Calculated properties

When rhombohedral AlIn<sub>3</sub>Sc<sub>3</sub>N<sub>7</sub> (R3m, No. 160) is calculated with GW (G0W0@r2SCAN), the calculated smallest direct gap is 2.837 eV.
When orthorhombic AlGaN<sub>2</sub> (Pmm2, No. 25) is calculated with HSE06, the calculated smallest direct gap is 3.929 eV.
When hexagonal MgS (P6<sub>3</sub>mc, No. 186) is calculated with r2SCAN+D3(BJ), the calculated smallest direct gap is 4.157 eV.
When rhombohedral CdMgO<sub>2</sub> (R-3m, No. 166) (+2.4% biaxial strain parallel to (0001), zero out-of-plane strain) is calculated with PBEsol, the calculated smallest direct gap is 1.617 eV.
When monoclinic InYGe<sub>2</sub>O<sub>7</sub> (C2, No. 5) ((001) biaxial strain, ε = +2%) is calculated with LDA, the calculated smallest direct gap is 2.731 eV.
We ran LMBJ on reidite (ZrSiO<sub>4</sub>) and found that its calculated smallest direct gap is 5.367 eV.
Experimentally, unstrained BiO2 (C2/c) has an optical gap of 2.0 eV (at an unstated temperature). When monoclinic BiO<sub>2</sub> (C2/c, No. 15) (uniaxially strained by +3% along [001]) is calculated with HISS, the calculated smallest direct gap is 3.096 eV, the energy relative to the unstrained cell is 1.765 meV/atom and the uniaxial stress, positive in tension is 0.944 GPa.
When Zn2Mg2SeTe3 (R3m) is calculated with HSE06, the calculated smallest direct gap is 2.409 eV, the hole mass (harmonic mean over directions) is 0.324 m_e, the shear modulus (Hill average) is 18.68 GPa, the Young's modulus (Hill average) is 49.14 GPa, the elastic constant C11 is 74.97 GPa and the elastic constant C12 is 31.34 GPa.
In the lab, ZnGeP2 (I-42d) shows a smallest direct gap of 2.34 eV (chalcopyrite, 298 K, at Gamma). When chalcopyrite-type ZnGeP<sub>2</sub> is calculated with LDA (VWN), the calculated smallest direct gap is 1.240 eV.
When tetragonal Au<sub>2</sub>RbCs (P4/mmm, No. 123) is calculated with OFR2, the calculated smallest direct gap is 1.561 eV.
When monoclinic K<sub>2</sub>GeBr<sub>4</sub> (C2/m, No. 12) is calculated with rev-vdW-DF2, the calculated smallest direct gap is 2.573 eV.
We ran DD-PBE0 on tetragonal Bi<sub>2</sub>O<sub>2</sub>Se (I4/mmm, No. 139) and found that its calculated smallest direct gap is 1.800 eV.
In the lab, BN (hexagonal layered, P63/mmc) shows a smallest direct gap of 6.36 eV (film, 300 K, photocurrent excitation spectroscopy). When wurtzite BN ((11-20) biaxial strain, ε = +1%) is calculated with r2SCAN+D3(BJ), the calculated smallest direct gap is 8.854 eV.
When rhombohedral CdSn<sub>3</sub>SSe<sub>3</sub> (R3m, No. 160) (in the Pb<sub>3</sub>CdSSe<sub>3</sub> lattice) is calculated with r²SCAN (remark: doubtful: a control may not isolate what it is meant to, or may not be quite as described), the calculated smallest direct gap is 0.677 eV.
We ran HSE06 on rhombohedral ZnCdMg<sub>2</sub>O<sub>4</sub> (R-3m, No. 166) (uniaxially strained by +3% along [0001], zero transverse strain) and found that its calculated smallest direct gap is 3.155 eV.
When orthorhombic SrO<sub>2</sub> (Immm, No. 71) (uniaxially strained by -1% along [100]) is calculated with r²SCAN, the calculated smallest direct gap is 2.683 eV.
When tetragonal ZnScPO (P4/nmm, No. 129) is calculated with HSE06, the calculated smallest direct gap is 1.984 eV.
When LiInSSe (I212121) (+1.5% uniaxial strain along [100]) is calculated with HISS, the calculated smallest direct gap is 3.316 eV.
When SrMoSe4 (I41/a) is calculated with evGW@r2SCAN, the calculated smallest direct gap is 1.689 eV.
We ran HSE06 on tetragonal Al<sub>2</sub>Zn<sub>5</sub>S<sub>8</sub> (I-4m2, No. 119) and found that its calculated smallest direct gap is 3.581 eV.
We ran HSE06 on orthorhombic Sc<sub>2</sub>SrO<sub>4</sub> (Ama2, No. 40) ((010) biaxial strain, ε = +0.5%) and found that its calculated smallest direct gap is 5.030 eV.
When Hf2SnS2Se4 (P3m1) (+3% biaxial strain in the (0001) plane) is calculated with HISS, the calculated smallest direct gap is 2.354 eV.
We ran HSE06 on monoclinic CdAg<sub>2</sub>SiSeTe<sub>3</sub> (Cm, No. 8) ((100) biaxial strain, ε = -3.6%) and found that its calculated smallest direct gap is 1.170 eV, its energy relative to the unstrained cell is 18.38 meV/atom and its mean in-plane stress, positive in tension is -2.637 GPa.
We ran PBEsol0 on trigonal Bi<sub>2</sub>GeSb<sub>2</sub>Te<sub>7</sub> (P-3m1, No. 164) and found that its calculated smallest direct gap is 1.111 eV.
In the lab, BaSi2 (Pnma) shows a smallest direct gap of 1.39 eV (film, 500 nm, 295 K, direct absorption edge from photocurrent spectrum). We ran PBEsol0 on orthorhombic BaSi2 (Pnma) (+1.6% biaxial strain in the (010) plane) and found that its calculated smallest direct gap is 2.157 eV.
When tetragonal HfBa<sub>4</sub>Ge<sub>3</sub>O<sub>12</sub> (P4/mmm, No. 123) is calculated with HSE06, the calculated smallest direct gap is 3.279 eV.
When CsGeSe3 (P-1) is calculated with HSE06, the calculated smallest direct gap is 2.399 eV.
We ran HSE06 on BiGaWO6 (P312) and found that its calculated smallest direct gap is 2.852 eV.
Experimentally, Nb2O5 (orthorhombic, Pbam) has a band gap of 3.5 eV. We ran HSE06 on R-Nb<sub>2</sub>O<sub>5</sub> and found that its calculated smallest direct gap is 4.431 eV.
When rhombohedral Hg<sub>3</sub>ZnTe<sub>4</sub> (R3m, No. 160) is calculated with B3LYP, the calculated smallest direct gap is 0.450 eV.
We ran r2SCAN+D4 on BaLa2ZnSe5 (I4/mcm) (on the lattice of BaLa2ZnS5) and found that its calculated smallest direct gap is 1.122 eV.
We ran optB88-vdW on tetragonal B<sub>2</sub>CTe (I-42d, No. 122) (under an applied pressure of 5 GPa) and found that its calculated smallest direct gap is 0.443 eV.